Q: What does DFT (PBEsol) give for Nb$_3$Mo$_4$ (space group No. 148)?
A: The enthalpy of formation is -0.12 eV atom⁻¹.

Q: What does PET-OMat-S (machine-learned potential) give for WNi$_2$Ru$_2$ (space group No. 12)?
A: The enthalpy of formation is 0.01 eV atom⁻¹.

Task: estimate the rVV10 result for a sheet of InGa2TeSe2 (space group Cm) (1 layer).
Answer: enthalpy of formation -0.36 eV atom⁻¹

Task: estimate the r2SCAN meta-GGA result for Ba$_6$Pt$_2$Au (space group No. 162).
Answer: enthalpy of formation -0.68 eV atom⁻¹

Task: estimate the DFT (PBEsol) result for Ba2Au3Ge (space group Pmm2).
Answer: enthalpy of formation -0.65 eV atom⁻¹

Q: What does DFT-LDA give for Sr2CaP2O8 (space group R-3m) (remark: doubtful: it includes the strain energy of another functional's geometry)?
A: The enthalpy of formation is -3.20 eV atom⁻¹.

Q: What does r2SCAN meta-GGA give for In$_6$NSbP$_2$As$_2$ (space group No. 8)?
A: The enthalpy of formation is -0.18 eV atom⁻¹.

Task: estimate the PET-MAD-S 1.6+D3(BJ) (machine-learned potential) result for InGa3Se4 (space group P2/m).
Answer: enthalpy of formation -0.67 eV atom⁻¹

Task: estimate the HSE06 hybrid DFT result for YbAl$_3$ (space group No. 221) (remark: doubtful: it includes the strain energy of another functional's geometry).
Answer: enthalpy of formation -0.23 eV atom⁻¹
Experimentally, it has a formation enthalpy of -130 kJ/mol (give or take 0.021, by direct calorimetry).

Task: estimate the DFT (PBEsol) result for Rh$_5$Ni$_4$ (space group No. 139).
Answer: enthalpy of formation 0.06 eV atom⁻¹

Task: estimate the SevenNet-l3i5 (machine-learned potential) result for Co$_4$Pd$_2$PtMn$_2$ (space group No. 12).
Answer: enthalpy of formation -0.02 eV atom⁻¹

Q: What does DFT (PBEsol) give for SrCa$_2$V$_2$O$_8$ (space group No. 12)?
A: The enthalpy of formation is -2.86 eV atom⁻¹.

Q: What does optB88-vdW give for CaGa$_4$O$_7$ (space group No. 15) (remark: doubtful: it includes the strain energy of another functional's geometry)?
A: The enthalpy of formation is -2.31 eV atom⁻¹.

Task: estimate the HSE06 hybrid DFT result for MgIn$_2$ZnSn$_2$ (space group No. 72) (remark: doubtful: it includes the strain energy of another functional's geometry).
Answer: enthalpy of formation 0.01 eV atom⁻¹

Task: estimate the BEEF-vdW result for CuAuO$_2$ (space group No. 11) (remark: doubtful: it includes the strain energy of another functional's geometry).
Answer: enthalpy of formation -0.24 eV atom⁻¹

Task: estimate the HSE06 hybrid DFT result for Na$_5$RuO$_4$ (space group No. 12).
Answer: enthalpy of formation -1.34 eV atom⁻¹

Task: estimate the r2SCAN+D3(BJ)-ATM result for MgY$_4$Zn$_2$Al (space group No. 166).
Answer: enthalpy of formation -0.33 eV atom⁻¹

Q: What does SevenNet-0+D3(BJ) (machine-learned potential) give for Mg2GeO4 (space group P-3m1)?
A: The enthalpy of formation is -2.39 eV atom⁻¹.

Task: estimate the WC result for Ag$_2$AlGaSTe$_3$ (space group No. 1) (remark: doubtful: it includes the strain energy of another functional's geometry).
Answer: enthalpy of formation -0.32 eV atom⁻¹

Task: estimate the r2SCAN meta-GGA result for KCdFBr$_2$ (space group No. 11).
Answer: enthalpy of formation -1.93 eV atom⁻¹

Q: What does vdW-DF2 give for Li$_3$Hg$_2$In$_3$S$_8$ (space group No. 81)?
A: The enthalpy of formation is -1.06 eV atom⁻¹.

Q: What does HSE06 hybrid DFT give for Pt$_5$Ag (space group No. 123) (remark: doubtful: it includes the strain energy of another functional's geometry)?
A: The enthalpy of formation is 0.01 eV atom⁻¹.

Task: estimate the PET-OMat-S (machine-learned potential) result for MgNi2Al (space group Fm-3m).
Answer: enthalpy of formation -0.42 eV atom⁻¹

Q: What does r2SCAN meta-GGA give for Zn$_{12}$Si$_5$GeO$_{24}$ (space group No. 1)?
A: The enthalpy of formation is -2.17 eV atom⁻¹.

Task: estimate the PET-OMat-S (machine-learned potential) result for Rb$_2$MgZn$_2$Se$_4$ (space group No. 12).
Answer: enthalpy of formation -1.01 eV atom⁻¹

Task: estimate the optPBE-vdW result for BaMgLa$_2$O$_5$ (space group No. 71).
Answer: enthalpy of formation -3.33 eV atom⁻¹

Task: estimate the r2SCAN+SOC result for Sr2Cu4Ga3Sn (space group P-4m2) (remark: doubtful: it includes the strain energy of another functional's geometry).
Answer: enthalpy of formation -0.32 eV atom⁻¹

Task: estimate the vdW-DF2 result for Sc$_8$Fe$_2$InGa$_5$ (space group No. 139) (remark: doubtful: it includes the strain energy of another functional's geometry).
Answer: enthalpy of formation -0.36 eV atom⁻¹

Q: What does PET-OMat-S (machine-learned potential) give for Ni$_3$P (space group No. 63)?
A: The enthalpy of formation is -0.44 eV atom⁻¹.
When Ni3P (I-4) is measured, the formation enthalpy is -50.2 kcal/mol (298 K).

Task: estimate the r2SCAN meta-GGA result for Hf$_5$AlPb$_2$ (space group No. 140).
Answer: enthalpy of formation -0.27 eV atom⁻¹

Q: What does HSE06 hybrid DFT give for AuAg$_5$ (space group No. 189) (remark: doubtful: it includes the strain energy of another functional's geometry)?
A: The enthalpy of formation is -0.02 eV atom⁻¹.

Task: estimate the DFT (PBEsol) result for Pt$_2$TeSe$_3$ (space group No. 26).
Answer: enthalpy of formation -0.36 eV atom⁻¹